- TiVC2 (P4/mmm, #123): DFT (PBEsol) C13 124.2 GPa, C33 652.2 GPa, C44 191.5 GPa, VRH Poisson's ratio 0.210, longitudinal acoustic velocity (polycrystalline average) 10.26 km/s, transverse elastic wave velocity in the polycrystal 6.218 km/s
- Al2PSb (R3m, #160): DFT (PBEsol) C13 35.56 GPa, C33 131.8 GPa, C44 30.63 GPa, VRH Poisson's ratio 0.272, calculated Vickers hardness (empirical relation) 5.319 GPa, longitudinal acoustic velocity (polycrystalline average) 5.682 km/s
- HfTiB2 (P4/mmm, #123): DFT (r2SCAN) C13 59.79 GPa, C33 398.7 GPa, C44 56.95 GPa, direction-averaged Drude plasma frequency 7.118 eV, intraband plasma energy for polarisation parallel to the basal plane 7.073 eV, unscreened plasma frequency along c 7.208 eV
- IrRhAl2 (P4/mmm, #123): DFT (PBEsol) C13 176.8 GPa, C33 340.6 GPa, C44 129.1 GPa, direction-averaged Drude plasma frequency 4.605 eV, intraband plasma energy for polarisation parallel to the basal plane 4.599 eV, unscreened plasma frequency along c 4.617 eV
- ScInAlN3 (P3m1): DFT (PBEsol) C13 99.46 GPa, C33 438.9 GPa, C44 113.1 GPa, VRH Poisson's ratio 0.248, longitudinal acoustic velocity (polycrystalline average) 8.058 km/s, transverse elastic wave velocity in the polycrystal 4.663 km/s
- LiBaBi (P63/mmc, #194): DFT (PBEsol) C13 19.16 GPa, C33 39.31 GPa, C44 25.99 GPa, VRH Poisson's ratio 0.193, longitudinal acoustic velocity (polycrystalline average) 3.152 km/s, transverse elastic wave velocity in the polycrystal 1.944 km/s
- alpha-Ti (P63/mmc): DFT (PBEsol) C13 83.35 GPa, C33 197.1 GPa, C44 41.49 GPa, VRH Poisson's ratio 0.333, longitudinal acoustic velocity (polycrystalline average) 6.150 km/s, transverse elastic wave velocity in the polycrystal 3.079 km/s [experiment: C13 69 GPa (α, hexagonal close-packed, single crystal, 298 K, adiabatic), C33 181 GPa (α (hcp), single crystal, 298 K), C44 46.5 GPa (experimental value quoted from Landolt-Börnstein), Poisson's ratio 0.33 (α (hcp), 293 K), longitudinal speed of sound 6.07 km/s (polycrystal, 295 K), transverse speed of sound 3.12 km/s (commercially pure)]
- Cu2RhAg (P3m1, #156): DFT (PBEsol) C13 112.2 GPa, C33 277.5 GPa, C44 44.00 GPa, direction-averaged Drude plasma frequency 6.324 eV, intraband plasma energy for polarisation parallel to the basal plane 6.882 eV, unscreened plasma frequency along c 5.025 eV
- B2NP (P-4m2, #115): optB88-vdW C13 103.2 GPa, C33 478.8 GPa, C44 236.7 GPa, VRH Poisson's ratio 0.134, calculated Vickers hardness (empirical relation) 31.41 GPa, longitudinal acoustic velocity (polycrystalline average) 12.62 km/s
- TaNbSi (P3m1, #156): DFT (r2SCAN) C13 140.6 GPa, C33 279.6 GPa, C44 76.85 GPa, direction-averaged Drude plasma frequency 4.706 eV, intraband plasma energy for polarisation parallel to the basal plane 4.985 eV, unscreened plasma frequency along c 4.092 eV
- TiTaGe2 (P4mm, #99): DFT (PBEsol) C13 97.03 GPa, C33 360.3 GPa, C44 64.64 GPa, direction-averaged Drude plasma frequency 5.389 eV, intraband plasma energy for polarisation parallel to the basal plane 5.954 eV, unscreened plasma frequency along c 4.025 eV
- LiBeSb (P4/nmm, #129): DFT (PBEsol) C13 19.17 GPa, C33 61.21 GPa, C44 23.68 GPa, VRH Poisson's ratio 0.271, longitudinal acoustic velocity (polycrystalline average) 4.109 km/s, transverse elastic wave velocity in the polycrystal 2.304 km/s